First-principles data

We ran r2SCAN on Be3SeS2 (P3m1) and found that its theoretical density is 3.07 g/cm³, its ΔE vs. competing phases is 17 meV per atom and its cohesive energy of the solid is 4.42 eV atom⁻¹.
When CrB-type YSi (compare: elements) is calculated with RPBE, the volume V from the Hammer–Hansen–Nørskov functional (RPBE) is 22.17 Å^3/atom and the RPBE formation energy is -0.830 eV atom⁻¹. Experiment gives it a formation enthalpy of -135 kJ/mol (298 K).
We ran G0W0 with the Wannier-Mott model (from r2SCAN) on Ga2SeS (P6_3mc) and found that its energy of the lowest-lying direct excitonic state at the G₀W₀+BSE level is 2.56 eV.
When B3O4F (Cmc2_1) is calculated with r2SCAN+rVV10, the volume is 11.7 Å^3/atom.
When ZrTiO4 (P6422) is calculated with PBE, the volume is 22.7 Å^3/atom.
When Mn3SeS2 (Immm) is calculated with HSE06, the calculated smallest direct gap is 2.86 eV and the theoretical density is 4.60 g/cm³.
We ran r2SCAN on HfV2H4 (I41/a) and found that its volume is 8.1 Å^3/atom.
When Hf2CuAuGa2 (P-4m2) is calculated with PBE, the calculated bandgap energy is 0.00 eV.
When Li2AgAlP2 (P-4m2) is calculated with r2SCAN, the theoretical density is 3.56 g/cm³, the ΔE vs. competing phases is 52 meV per atom and the cohesive energy of the solid is 3.34 eV atom⁻¹.
When MnSe (Cm) is calculated with r2SCAN+rVV10, the maximum local magnetic moment is 4.25 μB, the saturation magnetic polarisation J_s is 0.00 T and the energy advantage of parallel spin alignment over the best alternative arrangement is -155 meV per magnetic atom.
When CsFeTaTe4 (I-4) (double counting: following, kelvin: 600) is calculated with PBEsol+DMFT at 600 K, the proportion of states on the magnetic ions at that gap's poorer edge is 39 %.
We ran r2SCAN on LaNb3WO12 (Pm) and found that its formation enthalpy is -2.91 eV atom⁻¹.
We ran r2SCAN on Zr2Ta2Os7Ga3 (R-3m) and found that its incompressibility is 259 GPa.
When MgSO4 (I-4) is calculated with HSE06, the volume is 17.6 Å^3/atom. In the lab, MgSO4 (Pnma) shows a volume of 11.35 Å³/atom (diffraction).
We ran r2SCAN+rVV10 on CuBS2 (P3m1) and found that its theoretical density is 4.02 g/cm³, its ΔE vs. competing phases is 241 meV per atom and its cohesive energy of the solid is 4.35 eV atom⁻¹.
When K4Cu3Cl8 (Cmmm) is calculated with r2SCAN+rVV10, the theoretical density is 2.62 g/cm³ and the cohesive energy of the solid is 3.31 eV atom⁻¹.
We ran PBE on LaCoSb2 (P4/nmm) and found that its G is 37.6 GPa and its E-modulus is 95 GPa.
We ran r2SCAN on YbYGa4 (P6/mmm) and found that its incompressibility is 69 GPa.
We ran vdW-DF-cx on NbHSe2 (P63/mmc) and found that its E_exf per unit area is 23.5 meV Å⁻².
We ran r2SCAN+rVV10 on O3-NaTiS2 (R-3m) (remark: the magnetic order is undecided) and found that its magnetic moment is 0.00 μB/atom.
We ran PBE on Ta3C2 (R-3m) and found that its formation enthalpy is -0.62 eV atom⁻¹.
We ran PBE on Sc2Al7 (C2/m) and found that its G is 46 GPa and its E-modulus is 115 GPa.
We ran r2SCAN+U on CoMn2F6 (P2/m) and found that its formation enthalpy is -2.70 eV atom⁻¹.
We ran the learned potential PET-OMATPES on Li2MnSe2 (Ibam) and found that its relative energy ΔE of the lowest-energy competitor found (crystal = 0, energies and relaxed geometries from the same ML force field) is -61 meV per atom.